TaVO5 (I4mm) by PW91 → volume per atom 17 Å3/atom [experimental value: TaVO5 (Pnma): volume = 16.19 Å³/atom (diffraction)]
Y2ScInN4 (R-3m) by HSE06+D3(BJ)-ATM → calculated band gap 1.9 eV
PtPdAu2 (P2/m), uniaxially strained by -1.5% along [100] by DFT-PBEsol → unit-cell parameter a 4.803 Å, b lattice parameter 2.837 Å, unit-cell parameter c 13.86 Å, density 18.34 g cm⁻³, mean nearest-neighbour (NN) spacing 2.787 Å, min. Pd–1NN distance 2.787 Å
SbNbAs2I2 (P-6m2) by PBE+D3(BJ) → E_f -0.1 eV atom⁻¹
WCoGe (P-62m) by DFT-PBEsol → average DOS within approximately ±0.2 eV of the Fermi level 1.096 states/eV per atom, spin polarisation near the Fermi level -21.08 %, largest on-site spin moment 0.620 μ_B
Al2B2N3As (Pmm2), at 8 GPa by mBJ → electron effective mass m* 0.30 mₑ
Sr2CaO3 (P-3m1), -2.4% biaxial strain in the (0001) plane by rigid-ion Morse (force field) (remark: without LO-TO splitting) → highest optical phonon frequency at Γ 527 cm⁻¹
MoZr2TiSi8 (Amm2) by DFT-r2SCAN → largest Si–ligand distance in the first coordination shell 3.123 Å
orthorhombic PtSi, uniaxially strained by +2% along [100] by PET-OMAD-S (machine-learned potential) → E(ε) − E(0) 2.350 meV per atom, σ_uniaxial (tensile > 0) 2.562 GPa
BaHfFe2Si2 (P4mm), under biaxial strain of -1.6% in the (100) plane by DFT (LDA) → average DOS within approximately ±0.2 eV of the Fermi level 0.693 states/eV per atom, E(ε) − E(0) 4.664 meV per atom, mean in-plane stress σ∥ (positive = tensile) -2.398 GPa
TaMoAs2Cl2 (Cm) by vdW-DF-cx (remark: doubtful: it includes the strain energy of another functional's geometry) → E_f -0.5 eV atom⁻¹
InAl2GaS6 (Cm) by DFT (LDA) → calculated band gap 0.7 eV
NbZrC2 (P4/mmm) by DFT-PBEsol → density 7.352 g cm⁻³, mean nearest-neighbour (NN) spacing 2.265 Å, unit-cell parameter a 3.222 Å, unit-cell parameter c 4.530 Å, ⟨d⟩ from the Nb site to its 6 NNs 2.274 Å
CsSbP2 (Fd-3m) by DFT-r2SCAN → average DOS within approximately ±0.2 eV of the Fermi level 0.916 states/eV per atom
Al4Sb3Bi (P-4m2) by PBE0 → calculated band gap 2.2 eV
Sr3SnTi2O9 (Cmmm) by rigid-ion Morse (force field) → volume per atom 13 Å3/atom